{"formula": "monoclinic SrO2", "sg": "C2/c", "xc": "AFQMC", "crystal binding energy relative to isolated atoms [eV per atom]": 4.494}
{"formula": "monoclinic Ba2ZnCdSn2", "sg": "C2/m", "xc": "LDA", "calculated band-gap energy [eV]": 0.00}
{"formula": "D022 TaNi3", "xc": "PBEsol", "electron-phonon resistivity at 300 K [uOhm cm]": 9.5}
{"formula": "tetragonal HfZrMoRh", "sg": "P4mm", "case": "at 6 GPa", "xc": "HSE06", "calculated band-gap energy [eV]": 0.00}
{"formula": "rhombohedral Pb3ZnS2Se2", "sg": "R3m", "case": "on the lattice of Pb3CdS2Se2", "xc": "PBEsol", "nearest-neighbor distance averaged over all atoms [Å]": 2.830, "avg. NN distance at the Zn site (6 neighbors) [Å]": 2.745}
{"formula": "tetragonal Mg2Rh4AlSi", "sg": "P4/mmm", "xc": "PBEsol", "E_f [eV per atom]": -0.83}
{"formula": "trigonal RbLiZnF6", "sg": "P312", "xc": "PET-OMAD-S (machine-learned potential)", "lowest zone-centre optic mode frequency (negative when imaginary) [cm^-1]": 66.77}
{"formula": "trigonal RbCu3TeSe", "sg": "P3m1", "xc": "r2SCAN", "lowest zone-centre optic mode frequency (negative when imaginary) [cm^-1]": 54.70}
{"formula": "cubic SrCaIn4O8", "sg": "F-43m", "xc": "PBEsol", "Hill shear modulus [GPa]": 34.13, "polycrystalline Young's modulus (Hill) [GPa]": 94.00, "elastic tensor component C11 [GPa]": 150.9, "elastic tensor component C12 [GPa]": 115.7, "elastic tensor component C44 [GPa]": 53.11}
{"formula": "monoclinic Sn2Ge3S2Te3", "sg": "Cm", "xc": "r2SCAN", "remark": "without LO-TO splitting", "highest-frequency Γ mode without LO–TO splitting [cm^-1]": 253}
{"formula": "trigonal MgCd2S3", "sg": "P3m1", "case": "+3.6% biaxial strain in the (0001) plane", "xc": "GW (G₀W₀@PBE)", "calculated minimum direct energy gap [eV]": 2.288}
{"formula": "In3Al4P4As3", "sg": "R3m", "case": "at 4 GPa", "xc": "MS1", "V/N [Å3/atom]": 22.8}
{"formula": "orthorhombic Ga2AlAsSb2", "sg": "Imm2", "xc": "WC", "hole eff. mass (directional harmonic avg.) [m_e]": 0.083}
{"formula": "tetragonal Lu2Hf2O5Se2", "sg": "I4/mmm", "xc": "vdW-DF-C09", "calculated minimum direct energy gap [eV]": 2.015}
{"formula": "A-type Y2O3", "sg": "P-3m1", "xc": "PBEsol", "lattice parameter a [Å]": 3.635, "lattice constant c [Å]": 5.780, "mass density [g/cm^3]": 5.670, "nearest-neighbor distance averaged over all atoms [Å]": 2.256, "expt.": "Y2O3 (cubic, Ia-3): density = 5 g/cm³"}
{"formula": "tetragonal Au2ZnGeS4", "sg": "I-4", "xc": "r2SCAN", "E_f [eV per atom]": -0.32}
{"formula": "tetragonal Y3Au2In", "sg": "P4/mmm", "case": "+1% biaxial strain in the (100) plane", "xc": "HSE06", "mean density of states in a window of roughly ±0.2 eV centred on EF [states/eV per atom]": 0.458, "strain energy [meV per atom]": 2.322, "mean in-plane stress σ∥ (positive = tensile) [GPa]": 1.538}
{"formula": "trigonal MgCdZn2S4", "sg": "P3m1", "xc": "PET-OMat-S+D3(BJ) (machine-learned potential)", "lowest zone-centre optic mode frequency (negative when imaginary) [cm^-1]": 41.98, "average lattice thermal conductivity at room temperature [W/(m K)]": 8.009, "in-plane (⊥ c) lattice thermal conductivity at room temperature [W/(m K)]": 9.278, "phonon thermal conductivity along the c-axis at room temperature [W/(m K)]": 5.471, "Tr(κL)/3 at room temperature with zero isotopic mass variance [W/(m K)]": 8.317}
{"formula": "monoclinic SiO2", "sg": "C2", "case": "-1.6% biaxial strain in the (010) plane", "xc": "SevenNet-0+D3(BJ) (machine-learned potential)", "remark": "without LO-TO splitting", "highest-frequency Γ mode without LO–TO splitting [cm^-1]": 1173, "expt.": "unstrained SiO2 (rutile (stishovite), P42/mnm): highest zone-centre phonon = 967 cm⁻¹ (Raman scattering)"}
{"formula": "monoclinic MgAgInTe3", "sg": "Cm", "xc": "PET-OMat-S (machine-learned potential)", "lowest zone-centre optic mode frequency (negative when imaginary) [cm^-1]": 23.12}
{"formula": "hexagonal MgZnSn", "sg": "P6_3mc", "xc": "PET-MAD-S 1.6 (machine-learned potential)", "remark": "without LO-TO splitting", "highest-frequency Γ mode without LO–TO splitting [cm^-1]": 206}
{"formula": "monoclinic CdHgVO4", "sg": "Cm", "xc": "PET-OMat-S (machine-learned potential)", "lowest zone-centre optic mode frequency (negative when imaginary) [cm^-1]": 77.92}
{"formula": "tetragonal Ta2Nb2Co4SiGe3", "sg": "I-42m", "xc": "r2SCAN", "E_f [eV per atom]": -0.54}
{"formula": "W2Se3Te", "sg": "P3m1", "xc": "r2SCAN+rVV10", "calculated band-gap energy [eV]": 0.96}